First-principles data

When PbCs2GeBr6 (space group Fm-3m) is calculated with PBEsol, the calculated minimum direct energy gap is 0.870 eV.

When Cd2SSe (space group P3m1) ((0001) biaxial strain, ε∥ = -3.6%, ε⊥ = 0) is calculated with PBE, the calculated minimum direct energy gap is 0.722 eV.

We ran GLLB-SC on Hf2GeSiO8 (space group Cmm2) (+5.4% shear strain between [001] and [100]) and found that its calculated minimum direct energy gap is 5.298 eV.

We ran r2SCAN on alpha-CsCl (space group Pm-3m) and found that its calculated minimum direct energy gap is 5.872 eV. Experiment gives CsCl (Pm-3m) a band gap of 8.3 eV.

We ran PBE+D3 on InCuCs2Br6 (space group I4/mmm) and found that its calculated minimum direct energy gap is 1.027 eV.

We ran LDA on Bi2Sb2S3Te3 (space group Cm) ((010) biaxial strain, ε∥ = +2%, ε⊥ = 0) and found that its calculated minimum direct energy gap is 0.526 eV.

We ran GW (G0W0 from PBE) on InSc2N3 (space group I4/mmm) (uniaxial [001] strain of -0.75%) and found that its calculated minimum direct energy gap is 1.495 eV.

We ran HSE06@PBE on a 2D form of Ga3Se2S and found that its calculated minimum direct energy gap is 2.850 eV.

When BAl3P2As2 (space group Pmm2) is calculated with PBE, the calculated minimum direct energy gap is 0.704 eV.

We ran GLLB-SC on a 2D form of W3S4Se2 (isotropic in-plane strain of +1.2%) and found that its calculated minimum direct energy gap is 2.070 eV.

When willemite-II silicon nitride (uniaxial [001] strain of +2%) is calculated with PBE0@PBE, the calculated minimum direct energy gap is 6.407 eV. In experiments on unstrained Si3N4 (cubic spinel, Fd-3m), the band gap is 4.8 eV (powder, soft X-ray absorption and emission spectroscopy).

We ran GLLB-SC on silver selenide (space group Pn-3m) (under 1.5 GPa) and found that its calculated minimum direct energy gap is 3.028 eV. In the lab, Ag2Se (P212121) at ambient pressure shows a band gap of 0.2 eV (polycrystal).